Q: What does BEEF-vdW give for Pd2Te3 in R-3, rhombohedral?
A: The density of states N(E) averaged over approximately EF ± 0.2 eV is 0.579 states/eV per atom.

Q: What does GGA-PBEsol give for Mo2RuTe4 in P-1, triclinic?
A: The lowest zone-center optical phonon frequency (negative if imaginary) is 69.17 cm^-1.

Q: What does MS-PBEl give for a neutral As self-interstitial in Ca8As5P in I-4, tetragonal (28-atom cell, from the pure elements) (remark: doubtful: it includes the strain energy of another functional's geometry)?
A: The E_form is 0.24 eV.

Task: estimate the GGA-PBEsol result for W substituting for Nb in Zr3NbC2N2 in R-3m (1 in 4).
Answer: density of states N(E) averaged over approximately EF ± 0.4 eV 0.305 states/eV per atom

Task: estimate the optPBE-vdW result for a (100) slab of LaPt2Ge in Pnma, orthorhombic (11.4 Å film).
Answer: density of states N(E) averaged over approximately EF ± 0.2 eV 0.568 states/eV per atom

Q: What does MACE-MPA-0 (machine-learned potential) give for neutral H at an interstitial site in InGaBP3 in Cm, monoclinic (36-atom cell, from the pure elements)?
A: The E_form is -0.05 eV.

Q: What does optB88-vdW give for the (001) surface of V2Pt in Fmmm (17.6 Å film) (remark: doubtful: it includes the strain energy of another functional's geometry)?
A: The γ_surf is 3.48 J/m2.

Task: estimate the HSE12 result for a neutral Se-on-S antisite (site 2 of 9) in Sn8Ge2S9Se in P1 (40-atom cell) (remark: doubtful: the k-points may have missed a band edge, or a crossing of bands).
Answer: calculated width of the largest electronic gap close to EF 0.253 eV and calculated energy of the lowest unoccupied state relative to the highest occupied state 0.253 eV

Task: estimate the HSE result for a Sb substitutional on Se in a sheet of Zr2VSe6 (1 in 24) (remark: doubtful: it includes the strain energy of another functional's geometry).
Answer: substitution energy E_sub 0.88 eV

Task: estimate the r2SCAN+SOC result for a (010) slab of PdTeSe in P21/m, monoclinic (7.8 Å film) (remark: doubtful: it includes the strain energy of another functional's geometry).
Answer: γ_surf 0.68 J/m2

Q: What does r²SCAN give for an Au substitutional on Pd in Ca2PtPdSn4 in Amm2, orthorhombic (1 in 4)?
A: The lattice parameter along the a axis is 7.445 angstrom, the b is 4.445 angstrom, the c-axis lattice parameter is 11.28 angstrom, the ⟨dNN⟩ (dopant site, 9-fold coordination) is 3.015 angstrom and the change in average atomic volume is 0.840 %.

Task: estimate the r²SCAN result for AlGaBi2V4O16 in P1, triclinic.
Answer: heat of formation -2.31 eV/atom

Task: estimate the HSEsol result for a (110) slab of Li2BrI in I-42d, tetragonal (4.3 Å film).
Answer: VBM depth below vacuum 7.65 eV

Task: estimate the HSE result for zinc-blende InAs.
Answer: calculated width of the largest electronic gap close to EF 0.387 eV and calculated energy of the lowest unoccupied state relative to the highest occupied state 0.387 eV
Measurements on InAs (F-43m) find a band gap of 0.36 eV (zincblende, 300 K, direct).

Task: estimate the r²SCAN result for a (010) slab of RaCoN3 in C2/m, monoclinic (8.9 Å film) (remark: doubtful).
Answer: electron work function 2.48 eV

Task: estimate the MACE-MPA-0 (machine-learned potential) result for Ta2NbCo9 in R-3m, rhombohedral.
Answer: lowest zone-center optical phonon frequency (negative if imaginary) 87.32 cm^-1

Q: What does HSEsol give for a (100) slab of RhNi3 in I4/mmm, tetragonal (7.1 Å film)?
A: The calculated energy gap is 0.00 eV.

Q: What does rVV10 give for L12 ScRh3 (remark: doubtful: it includes the strain energy of another functional's geometry)?
A: The heat of formation is -0.60 eV/atom.
When ScRh3 (Pm-3m) is measured, the formation enthalpy is -207 kJ/mol, or -0.536 eV per atom (give or take 0.015, by direct synthesis calorimetry).

Q: What does r²SCAN give for a neutral Cr antisite on the Tl site in Tl2Cr2PbO8 in R-3m, rhombohedral (26-atom cell)?
A: The calculated energy of the lowest unoccupied state relative to the highest occupied state is 0.065 eV.

Task: estimate the BEEF-vdW result for the (11-20) surface of Al4P2AsSb in P3m1 (6.0 Å film).
Answer: E_vac − E_CBM 4.62 eV

Q: What does GGA-PBEsol give for a neutral N vacancy (site 2 of 2) in Ti8CN3 in P-4m2, tetragonal (24-atom cell)?
A: The density of states N(E) averaged over approximately EF ± 0.4 eV is 0.701 states/eV per atom.

Task: estimate the RS-DDH result for a Re substitutional on Ga (site 2 of 2) in CaGa4O7 in C2/c, monoclinic (1 in 8) (remark: doubtful).
Answer: calculated width of the largest electronic gap close to EF 2.891 eV

Task: estimate the r²SCAN result for a (001) slab of NaCl-type NpAs (11.4 Å film).
Answer: magnetic moment per atom 1.99 μB/atom

Q: What does r²SCAN give for a Sn substitutional on Sb in LiTl2SbCl6 in C2/m, monoclinic (1 in 4)?
A: The total spin magnetic moment of the cell is 1 Bohr magnetons and the maximum local spin moment is 0.304 Bohr magnetons.